First-principles data

Crystal; Space group; Case; measured; Method; Theoretical band gap [eV]
Cs4RbKP2; #189; -; -; HSE06; 0.6
CsCoC4O4; #82; -; -; r2SCAN; 4.1
Ba3Al2In4; #12; -; -; HISS; 0.0
Ba3La6CoCu2; #162; P-31m-type order, 33% pairs of dissimilar atoms; -; HSE06; 0.0
Ni; R-3m; -; Ni (Fm-3m): band gap = 0 eV (a metal, no gap); r2SCAN; 0.0
SrB2S4; #66; -; -; r2SCAN; 2.7
Al3VC2P2; #164; constrained to the Ti3VC2P2 lattice; -; r²SCAN+SOC; 0.0
Ba4AsTe2I; #139; -; -; mBEEF; 1.4
La3SnN2; #139; under 2 GPa pressure; -; HSE12s; 0.0
CsIBr6; #2; P-1 starting geometry; -; TM; 1.8
AuScO2; #166; -; -; evGW@r²SCAN; 3.7
MgNi2Ga; Fm-3m; on the lattice of MgPd2Ga; -; r2SCAN; 0.0
Hf3ScP2; P-4m2; on the lattice of Hf3ScAs2; -; PBEsol; 0.0
WAlO4; #12; -; -; HSE06; 2.4
SnSb2Se2Te2; #119; -; -; HSEsol; 0.0
BaSrGe4O6; Amm2; -; -; HSE06; 2.0
NbMoCu2Al4; #5; -; -; HSE06; 0.0
C10H2F4O2Se; #2; -; -; r²SCANh; 3.8
Co4PtAl5; #123; ε_biax = +1.6% in the (001) plane; -; LDA; 0.0
ZrPtAl; P-62m; -; -; HSE06; 0.0
Ca2Ti2S3O3; #42; -; -; PBE0; 2.0
Sn3Ge5Se8; #8; Cm-type order, 75% pairs of dissimilar atoms; -; sX-LDA; 1.0
PdAu5Zn4; #65; -; -; HSEsol; 0.0
scheelite-type BaWO4; -; -3.6% uniaxial strain parallel to [001]; -; GW (G0W0@r²SCAN); 7.2
Cu2CdSnS4; #42; -; Cu2CdSnS4 (I-42m): band gap = 1.41 eV; TASK; 0.7
BaSr4La4; #139; -; -; HSE12s; 0.0
Ba2LaNbO6; #12; -; -; B1WC; 4.5
Li2MgSnTe4; #82; -; -; r2SCAN; 1.5
Mn3Co2; #15; -; -; HSEsol; 0.0
Zn5HgSe3Te3; #156; under 1 GPa pressure; -; HSE06; 1.3
HfMoNiGa5; #25; -; -; WC; 0.0
Au4Ga3Bi3; #156; ε_biax = -1% in the (0001) plane; -; HSE06; 0.0